Computed values

HSE06 hybrid DFT run on orthorhombic SnS in Cmc21, sheet, 1 monolayer finished: computed band gap = 2.21 eV; vs experiment: SnS (orthorhombic monolayer, Pnma): optical gap 1.4 eV (monolayer, UV-visible absorption)
r2SCAN+rVV10 run on monoclinic ReMoTiS6 in Cm, sheet, 1 monolayer finished: computed band gap = 0.00 eV
HSE06 hybrid DFT run on Mg3S2Se in Immm, (010) surface, 10.6 Å film finished: computed band gap = 3.17 eV
HISS run on trigonal Ga2AgPd2Sc in P-3m1, (11-20) slab, 8.8 Å slab finished: computed band gap = 0.00 eV